Relaxed structures from a DFT study of Mo on Ga's site in GaN (P63mc)

They can include metastable forms and reference structures, such as a clean host or a free molecule. Learned potentials proposed many of the starting structures, and made any amorphous part.

A periodic cell (Ga35MoN36, charge -1), relaxed in DD-RSH-CAM with forces of up to 0.11 eV/Å left:
72
Lattice="9.5516 0 0 4.7758 8.2719 0 0 0 10.3689" pbc="T T T"
Ga 3.205 1.832 0.016
Ga 6.347 1.831 0.017
Ga 7.96 4.62 0.009
Ga 11.146 4.614 0.009
Ga 6.388 7.344 0.011
Ga 12.718 7.342 0.013
N 9.548 1.821 1.931
N 4.774 4.591 1.947
N 9.549 7.349 1.943
N 3.191 1.836 1.969
N 6.355 1.835 1.97
N 7.956 4.595 1.961
N 11.145 4.593 1.962
N 6.371 7.338 1.964
N 12.728 7.336 1.966
Ga 1.565 0.928 2.562
Ga 4.773 0.911 2.594
Ga 7.982 0.926 2.563
Ga 9.551 3.631 2.554
Ga 3.184 3.673 2.587
Ga 6.365 3.672 2.586
Ga 4.774 6.43 2.586
Ga 7.964 6.43 2.59
Ga 11.135 6.429 2.589
N 1.592 0.922 4.546
N 4.779 0.914 4.544
N 7.965 0.922 4.546
N 3.195 3.682 4.537
N 6.365 3.681 4.537
N 9.555 3.674 4.542
N 4.78 6.43 4.539
N 7.966 6.44 4.54
N 11.143 6.439 4.54
Ga 3.187 1.841 5.169
Ga 6.371 1.841 5.169
Ga 9.554 1.839 5.196
Ga 4.78 4.599 5.191
Ga 7.958 4.598 5.162
Ga 11.151 4.598 5.161
Ga 6.369 7.355 5.171
Ga 9.555 7.354 5.188
Ga 12.739 7.355 5.17
N 3.194 1.845 7.113
N 6.354 1.845 7.113
N 4.775 4.594 7.144
N 7.941 4.605 7.106
N 11.16 4.605 7.105
N 6.364 7.34 7.116
N 12.736 7.339 7.113
N 9.55 7.35 7.14
N 9.55 1.844 7.182
Ga 9.55 3.724 7.749
Ga 1.619 0.903 7.778
Ga 4.775 0.925 7.777
Ga 7.929 0.901 7.777
Ga 3.176 3.671 7.777
Ga 6.373 3.671 7.777
Ga 4.774 6.441 7.778
Ga 7.951 6.432 7.776
Ga 11.149 6.431 7.776
N 1.753 0.834 9.683
N 7.802 0.833 9.686
N 4.777 0.924 9.726
N 3.187 3.68 9.733
N 6.374 3.679 9.734
N 9.553 3.855 9.658
N 4.778 6.441 9.735
N 7.959 6.434 9.722
N 11.148 6.431 9.725
Mo 9.549 1.841 10.041
Ga 4.779 4.601 10.36
Ga 9.553 7.354 10.351

A periodic cell (Ga35MoN36, charge -1, net moment 4 μB), relaxed in DD-RSH-CAM with forces of up to 0.11 eV/Å left:
72
Lattice="9.5516 0 0 4.7758 8.2719 0 0 0 10.3689" pbc="T T T"
Ga 7.945 4.615 0.009
Ga 6.373 7.334 0.006
N 3.187 1.832 1.95
N 6.366 1.834 1.946
N 4.77 4.59 1.945
N 9.549 7.35 1.946
N 12.733 7.351 1.948
N 7.95 4.599 1.964
N 11.142 4.6 1.954
N 6.367 7.342 1.962
N 9.562 1.845 2.105
Ga 1.59 0.913 2.598
Ga 4.779 0.915 2.582
Ga 7.97 0.924 2.586
Ga 3.177 3.671 2.579
Ga 6.366 3.671 2.58
Ga 9.546 3.678 2.601
Ga 4.771 6.433 2.58
Ga 7.959 6.433 2.591
Ga 11.143 6.437 2.584
N 4.778 0.917 4.537
N 7.942 0.908 4.543
N 3.185 3.676 4.534
N 6.365 3.678 4.535
N 4.776 6.429 4.534
N 7.963 6.436 4.543
N 11.143 6.437 4.538
N 1.617 0.906 4.552
N 9.553 3.706 4.555
Ga 9.554 1.839 5.119
Ga 3.19 1.838 5.177
Ga 6.366 1.839 5.172
Ga 4.774 4.594 5.177
Ga 7.956 4.6 5.18
Ga 11.147 4.601 5.179
Ga 6.369 7.347 5.178
Ga 9.552 7.353 5.183
Ga 12.736 7.35 5.173
N 3.188 1.838 7.124
N 6.353 1.839 7.118
N 9.545 1.832 7.061
N 4.767 4.588 7.131
N 7.94 4.595 7.122
N 11.149 4.595 7.125
N 6.36 7.333 7.12
N 9.546 7.347 7.138
N 12.731 7.336 7.118
Ga 7.956 0.915 7.733
Ga 1.588 0.91 7.752
Ga 4.772 0.917 7.775
Ga 3.174 3.668 7.771
Ga 6.363 3.671 7.768
Ga 9.544 3.675 7.756
Ga 4.77 6.429 7.767
Ga 7.95 6.427 7.789
Ga 11.142 6.428 7.777
N 1.755 0.799 9.67
N 4.794 0.921 9.725
N 7.86 0.856 9.658
N 3.174 3.67 9.73
N 6.362 3.678 9.723
N 9.535 3.902 9.671
N 4.776 6.424 9.722
N 7.956 6.434 9.733
N 11.156 6.451 9.726
Mo 9.588 1.876 10.2
Ga 3.216 1.818 10.362
Ga 6.38 1.837 10.357
Ga 4.77 4.59 10.357
Ga 11.148 4.639 10.366
Ga 9.548 7.349 10.351
Ga 12.744 7.361 10.359

A periodic cell (Ga35MoN36, charge -1, net moment 2 μB), relaxed in DD-RSH-CAM:
72
Lattice="9.5516 0 0 4.7758 8.2719 0 0 0 10.3689" pbc="T T T"
Ga 3.208 1.843 0.022
Ga 6.326 1.848 0.025
Ga 4.792 4.602 0.001
Ga 7.972 4.615 0.015
Ga 11.162 4.61 0.02
Ga 12.725 7.308 0.023
Ga 6.393 7.351 0.014
N 9.554 1.836 1.933
N 3.188 1.84 1.971
N 6.367 1.837 1.971
N 4.783 4.597 1.955
N 7.966 4.599 1.964
N 11.15 4.594 1.97
N 12.737 7.348 1.969
N 6.376 7.353 1.963
N 9.557 7.353 1.954
Ga 1.574 0.928 2.585
Ga 4.776 0.915 2.601
Ga 7.98 0.927 2.59
Ga 3.192 3.678 2.599
Ga 6.374 3.679 2.596
Ga 9.553 3.653 2.586
Ga 4.784 6.433 2.595
Ga 7.967 6.436 2.596
Ga 11.143 6.431 2.6
N 4.784 0.918 4.55
N 3.199 3.684 4.549
N 6.376 3.683 4.547
N 4.787 6.435 4.547
N 7.971 6.439 4.548
N 11.148 6.438 4.549
N 1.6 0.924 4.557
N 7.969 0.923 4.556
N 9.561 3.678 4.558
Ga 3.195 1.845 5.177
Ga 6.372 1.845 5.174
Ga 9.561 1.842 5.198
Ga 4.787 4.6 5.192
Ga 7.969 4.6 5.181
Ga 11.157 4.599 5.178
Ga 6.377 7.355 5.179
Ga 9.56 7.355 5.193
Ga 12.744 7.35 5.174
N 3.202 1.849 7.126
N 6.361 1.846 7.125
N 4.786 4.599 7.147
N 7.959 4.601 7.132
N 11.165 4.601 7.127
N 6.376 7.345 7.131
N 12.74 7.339 7.125
N 9.558 7.354 7.148
N 9.558 1.839 7.196
Ga 7.929 0.898 7.733
Ga 1.634 0.904 7.761
Ga 4.779 0.924 7.777
Ga 3.193 3.678 7.782
Ga 6.378 3.676 7.78
Ga 9.562 3.716 7.761
Ga 4.784 6.439 7.778
Ga 7.964 6.433 7.779
Ga 11.151 6.429 7.777
N 7.827 0.84 9.689
N 1.69 0.891 9.7
N 4.775 0.922 9.732
N 3.198 3.682 9.74
N 6.386 3.678 9.738
N 9.576 3.772 9.7
N 4.788 6.445 9.736
N 7.966 6.436 9.73
N 11.146 6.428 9.732
Mo 9.468 1.786 10.149
Ga 9.556 7.353 10.367
